Simulation summary

compound	symmetry	observed	theory	remark	energy of formation [eV per atom]
V2CAs MAX phase	-	-	revPBE	-	-0.50
monoclinic Hg3Tl2Te4	No. 15	-	PBE+D3	-	-0.16
orthorhombic Rh2Si	No. 62	-	PBE+D3	-	-0.79
L12 Cu3Pd	-	-	LDA	-	-0.09
wurtzite AlN	P63mc	formation enthalpy -318 kJ/mol (298.15 K)	vdW-DF-cx	-	-1.54
orthorhombic Ag2GeS3	No. 36	formation enthalpy -198 kJ/mol (298 K, EMF)	HSE06	-	-0.31
sulvanite VCu3S4	No. 215	-	r²SCAN+D3	-	-0.68
orthorhombic NiYSi3	No. 65	-	vdW-DF-cx	-	-0.76
orthorhombic ThBa3Se7	No. 44	-	HSE06+D3	-	-1.92
black orthorhombic PbCsI3	-	formation enthalpy -538.9 kJ/mol, or -1.117 eV/atom (solution calorimetry in DMSO)	LAK	-	-1.18
PbCl2-type ThS2	No. 62	formation enthalpy -626.3 kJ/mol (298 K)	PET-OMat (a learned potential that was trained on PBE), at its own relaxed structure and not DFT's	-	-1.98
orpiment (As2S3)	-	formation enthalpy -85.8 kJ/mol (α, orpiment, 298.15 K)	PBEsol	-	-0.14
orthorhombic Sn2SrSe4	No. 43	-	LAK	it relaxed far from the starting structure	-0.91
hexagonal Sn3Y5	No. 193	formation enthalpy -582.4 kJ/mol, or -0.7545 eV/atom (calorimetry)	revPBE+D3	-	-0.83
orthorhombic AgIO3	No. 29	formation enthalpy -42.02 kcal/mol (298 K)	revPBE	-	-0.14
tiemannite (HgSe)	-	formation enthalpy -59.5 kJ/mol (298 K)	OFR2	-	-0.22